{"formula": "KCu2S2", "sg": "Pnnm", "xc": "rev-vdW-DF2", "mean atomic volume [Å3/atom]": 19.8}
{"formula": "RbTlBr3", "sg": "Fm-3m", "xc": "r2SCAN+rVV10", "mean atomic volume [Å3/atom]": 38.1}
{"formula": "LaNi₂Bi₂", "sg": "#129", "xc": "DFT-r2SCAN", "mean atomic volume [Å3/atom]": 22.1}
{"formula": "MgPtIr2O6", "sg": "Cmmm", "xc": "DFT-r2SCAN", "mean atomic volume [Å3/atom]": 11.2}
{"formula": "scheelite-type sodium perrhenate", "xc": "DFT-r2SCAN", "mean atomic volume [Å3/atom]": 13.8}
{"formula": "MgGa₂", "sg": "#189", "xc": "DFT-r2SCAN", "mean atomic volume [Å3/atom]": 18.3, "experimental value": "MgGa2 (P63/mmc): volume = 19.01 Å³/atom (diffraction)"}
{"formula": "cesium pyrosulfate (Cs₂S₂O₇)", "sg": "#1", "xc": "DFT-PBEsol", "mean atomic volume [Å3/atom]": 20.6}
{"formula": "HfReBeB", "sg": "#38", "xc": "DFT-r2SCAN", "mean atomic volume [Å3/atom]": 11.7}
{"formula": "Li2CdSiTe4", "sg": "P-42m", "xc": "DFT-HSE06", "mean atomic volume [Å3/atom]": 30.8}
{"formula": "ThMn12-type titanium beryllide", "xc": "DFT-r2SCAN", "mean atomic volume [Å3/atom]": 8.6}
{"formula": "CaYPd4Au2", "sg": "P4/mmm", "xc": "DFT-r2SCAN", "mean atomic volume [Å3/atom]": 17.7}
{"formula": "Li₂Sb", "sg": "#190", "xc": "DFT-r2SCAN", "mean atomic volume [Å3/atom]": 19.8, "experimental value": "volume = 19.83 Å³/atom (diffraction)"}